First-principles data

Au3Sn2Pb (R32)
functional: N12
volume per atom: 23.8 Å³/atom

B2AsP (No. 156), SL with (m, n) = (3, 3)
functional: r2SCAN meta-GGA
volume per atom: 12.7 Å³/atom

Y6In2O (No. 225)
functional: vdW-DF2
density of states N(E) averaged over approximately E_F ± 0.2 eV: 1.055 states/eV per atom

BaAg2SiSe2S2 (No. 42)
functional: HSE06 hybrid DFT
calculated bandgap energy: 1.65 eV

Au2N2C2SO (No. 6), +2% equibiaxial strain in (001)
functional: HSE06+D3
longest S–neighbour distance in the first coordination sphere: 1.555 Å

Mo4InB2P (No. 187)
functional: PBEsol+DMFT
long-time d-shell moment in the paramagnet (maximum over sites): 0.102 μB
instantaneous d-shell moment (maximum over sites): 1.738 μB
QP mass enhancement: 1.096

BaZnOS (No. 156)
functional: HSE06 hybrid DFT
formation energy: -1.88 eV per atom

Y3AlSb4 (R3m)
functional: SevenNet-0 (machine-learned potential)
elastic tensor component C44: 3.79 GPa
Poisson's ratio (Voigt–Reuss–Hill average): 0.423
speed of sound (longitudinal, polycrystalline): 3.295 km s⁻¹
shear sound speed (polycrystalline): 1.200 km s⁻¹
Debye temperature from elastic constants: 120.5 K

KTaO3 (No. 148)
functional: r2SCAN meta-GGA
low-frequency dielectric constant: 9.8
experiment: KTaO3 (cubic perovskite, Pm-3m): static permittivity 4000 (ceramic, 10 K, LCR meter dielectric spectroscopy)

Ag2ZnPbTe4 (No. 121), under an applied pressure of 4 GPa
functional: HSE06 hybrid DFT
calculated bandgap energy: 0.00 eV

PtZnSi4N4 (No. 132)
functional: DFT (PBEsol)
hole effective mass (harmonic mean over directions): 1.815 m₀

CaS2 (I4/mcm)
functional: DFT (PBEsol)
volume per atom: 20.2 Å³/atom